alpha-CsReO4 [I41/amd], (001) surface, 11.0 Å film; PBEsol; electron affinity (EA) 3.22 eV
CsCl-type ruthenium monosilicide, (110) face, d_slab = 12.4 Å; PBEsol; surface formation energy 1.90 J/m²
Nb3O8Ta [Cmmm], N_O center (site 2 of 3), 1 out of 16; PBEsol (remark: doubtful: it includes the strain energy of another functional's geometry); substitutional energy 2.44 eV
CoRu2Si6 [Immm]; PET-OMat-S (machine-learned potential); shear modulus (VRH average) 59.65 GPa; Young's modulus E in the Hill approximation 159.9 GPa; maximum zone-centre vibrational frequency of the computational cell 426.1 cm⁻¹
PbSb2O6-type strontium metaantimonate, (10-11) face, d_slab = 7.0 Å; PBEsol; average nearest-neighbor distance 2.016 Å; extent of the slab's atomic coordinates along the surface normal 5.565 Å; minimum interatomic distance 1.873 Å
S6Sn2Ti, nanosheet; rev-vdW-DF2 (remark: doubtful: it includes the strain energy of another functional's geometry); E_f -0.71 eV per atom
diamond-cubic germanium; WC; density of states within about 0.4 eV of the Fermi energy 0.041 states/eV per atom; shear modulus (VRH average) 46.41 GPa; Young's modulus E in the Hill approximation 113.5 GPa; C11 114.1 GPa; C12 45.09 GPa; C44 56.61 GPa; vs experimental value: shear modulus = 55.3 GPa, Young's modulus = 132 GPa, C11 = 128.9 GPa (single crystal, 300 K), C12 = 48.3 GPa (single crystal, 298 K), C44 = 67.3 GPa (single crystal, 298 K)
ZrC, (110) film, about 8 Å thick, with Hf for the outermost Zr; PBE+rVV10L; work function φ 3.80 eV
COTaW [P3m1], (11-20) face, d_slab = 9.1 Å; PBE; surface formation energy 0.80 J/m²
beta-Mn-type Al2CMo3; PBEsol; density of states within about 0.4 eV of the Fermi energy 0.657 states/eV per atom
Sb6Se2Te7 [C2/m], nanosheet, thickness of 2 layers; HSE06; calculated bandgap energy 0.75 eV
O8Si3Sn [Cmmm], neutral V_Si center (site 1 of 2), supercell size: 24 atoms; HSE06; calculated largest energy gap near the Fermi level 3.320 eV; total magnetization of the cell 4 Bohr magnetons; largest single-site spin moment (m_max) 0.684 Bohr magnetons
NiHI [P63/mmc], (11-20) surface, 4.4 Å film; vdW-DF; surface formation energy 0.19 J/m²
C2TiZr [P4/mmm], neutral Zr_Ti center, vs. pure elements, 32 atoms/cell; r2SCAN (remark: doubtful: it includes the strain energy of another functional's geometry); formation energy E_f -0.31 eV
chalcopyrite magnesium germanium phosphide, neutral V_Ge center, vs. pure elements, 32 atoms/cell; PBE; formation energy E_f 2.76 eV
In2AlGaP3As [Amm2], neutral P vacancy (next to 1 Al, 1 Ga and 2 In), 32-atom cell, from the pure elements; PBEsol; formation energy E_f 2.73 eV